DFT results

Calculations on AlCdAsSe [R3m] with DFT (PBEsol) yield a cell volume per atom of 25 A^3/atom.

With DFT (r2SCAN), we obtain for Au3RhHf2 [P4mm] (-1% [110] uniaxial strain) a lowest ω_opt(Γ) (< 0 if imaginary) of 67.94 cm^-1.

Calculations on Ba2Ca2As2O [I4/mmm] with DFT (PBEsol) yield an electron band mass of 0.14 m0.

With DFT (r2SCAN), we obtain for HfPdAgAl [F-43m] a cell volume per atom of 17 A^3/atom.

Calculations on Sc4TeSe5 [C2] with DFT (PBEsol) yield a calculated VBM–CBM gap of 0.8 eV.

Calculations on SiC [P3m1] (+3% biaxial strain in the (11-20) plane, other dimensions held) with hybrid DFT (HSE06) yield a calculated direct band gap of 3.698 eV, a strain-induced change in total energy of 33.49 meV per atom and an average in-plane stress (tensile positive) of 16.39 GPa. In experiments on unstrained SiC (cubic, F-43m), the smallest direct gap is 6.0 eV (300 K).

With optB88-vdW, we obtain for CuMo3 [Immm] (with the lattice vectors of Mo3Ag) a DOS within ~0.2 eV of EF of 0.873 states/eV per atom and an average electron speed at the Fermi level of 3.832 10⁵ m/s.

With hybrid DFT (HSE06), we obtain for h-BN [P63/mmc] (+1% uniaxial strain along [11-20]) a calculated direct band gap of 5.901 eV. Experimentally, BN (hexagonal layered, P63/mmc) has a smallest direct gap of 6.36 eV (film, 300 K, photocurrent excitation spectroscopy).

Calculations on Nb3S3SeTe2 [Cm] with PBEsol+DMFT yield a calculated VBM–CBM gap of 0.0 eV.

Calculations on Ag2Al [Fm-3m] with DFT (r2SCAN) yield a density ρ of 7.096 g/cm3, a mean nearest-neighbour distance of 2.642 Å, an a of 6.102 Å and an average distance from the Ag site to its 4 nearest neighbors of 2.642 Å. When Ag2Al (Mg type (hP2), P63/mmc) is measured, the density is 8.12 g/cm³.

With OFR2, we obtain for SnGa2In [P4/mmm] a DOS within ~0.2 eV of EF of 0.439 states/eV per atom.

With DFT (LDA), we obtain for SnSiGe2 [Pm] a DOS within ~0.4 eV of EF of 0.076 states/eV per atom.

With BEEF-vdW, we obtain for GaFe3Sb2 [P6/mmm] an E_f of 0.1 eV/atom.

Calculations on CdMgO2 [R3m] with PET-MAD-S 1.6 (machine-learned potential) yield a shear modulus (VRH average) of 29.94 GPa, an isotropic Young's modulus in the Voigt–Reuss–Hill (VRH) scheme of 82.38 GPa, a total-energy difference E − E_R-3m of 108.4 meV per atom, a ν_VRH of 0.376, a vL (polycrystal) of 5.472 km/s and a speed of sound (shear waves, polycrystal) of 2.440 km/s.

With DFT (PBEsol), we obtain for K2Mg2PBi [P4mm] a lowest ω_opt(Γ) (< 0 if imaginary) of 79.33 cm^-1.

With DFT (r2SCAN), we obtain for MgSn2P2 [Cmc21] (remark: doubtful) an electron band mass of 0.26 m0.

With hybrid DFT (HSE06), we obtain for CuBC4N4 [P-43m] (-3% uniaxial strain along [001]) (remark: without LO-TO splitting) a top zone-centre optical mode of 2370 cm^-1.

With DFT (PBEsol), we obtain for Sr2YScAg4Zn2 [C222] a DOS within ~0.2 eV of EF of 0.903 states/eV per atom.

Calculations on NiRh2MgC [P4/mmm] (biaxial ε∥ = -2.4%, (110) plane) with hybrid DFT (HSE06) yield a lowest ω_opt(Γ) (< 0 if imaginary) of 94.61 cm^-1.

With mBEEF, we obtain for HfAu2Cu [P4/mmm] a calculated VBM–CBM gap of 0.0 eV.

Calculations on InIrZrMg [F-43m] (+1.5% [110] uniaxial strain) with DFT (LDA) yield a cell volume per atom of 17 A^3/atom.

Calculations on Hg3Cd2S3Se2 [Imm2] (biaxial ε∥ = +2.4%, (001) plane) with PET-OMat-S (machine-learned potential) yield a cell volume per atom of 28 A^3/atom.

Calculations on cubic silicon nitride (+2.4% [001] uniaxial strain, lateral dimensions fixed) with GFN1-xTB (tight binding) yield a calculated direct band gap of 4.318 eV. In the lab, unstrained Si3N4 (cubic spinel, Fd-3m) shows a band gap of 4.8 eV (powder, soft X-ray absorption and emission spectroscopy).

Calculations on Cu3BaO4 [Cmmm] (+4.5% [001] uniaxial strain, lateral dimensions fixed) with sX-LDA (remark: doubtful) yield a magnetic moment of 0.1 Bohr magnetons per atom.

Calculations on AgKO2 [C2/c] with hybrid DFT (HSE06) yield a lowest ω_opt(Γ) (< 0 if imaginary) of 95.08 cm^-1.

Calculations on SrZnInAl2 [Imm2] with DFT (PBEsol) yield a calculated VBM–CBM gap of 0.0 eV.

Calculations on TaNb2N [Cmmm] with MS1 yield an E_f of -0.5 eV/atom.

Calculations on SiRu2O6 [P-31m] with DFT (PBEsol) (remark: doubtful) yield a cell volume per atom of 9 A^3/atom.

With r2SCAN+rVV10, we obtain for orthorhombic germanium monosulfide a density ρ of 4.124 g/cm3, a mean nearest-neighbour distance of 2.423 Å, an a of 10.58 Å, a lattice parameter b of 3.606 Å, a cell parameter along the c axis of 4.421 Å and an average distance from S to its 3 nearest neighbors of 2.429 Å. Measurements on it find a density of 4.2 g/cm³ (orthorhombic, B16 type) and a = 10.44, b = 3.65, c = 4.3 Å (diffraction, on the paper's own axes).

Calculations on IrCo3Sb4Te4 [R3] with hybrid DFT (HSE06) yield a calculated VBM–CBM gap of 0.9 eV.

With DFT (PBEsol), we obtain for Nb5Cu [Cmmm] a density ρ of 8.737 g/cm3, a mean nearest-neighbour distance of 2.775 Å, an a of 4.532 Å, a lattice parameter b of 9.793 Å, a cell parameter along the c axis of 4.522 Å and an average distance from the Cu site to its 8 nearest neighbors of 2.779 Å.

Calculations on SrPdH4 [Immm] (+1.5% shear strain between [001] and [100]) with DFT (r2SCAN) (remark: without LO-TO splitting) yield a top zone-centre optical mode of 1962 cm^-1.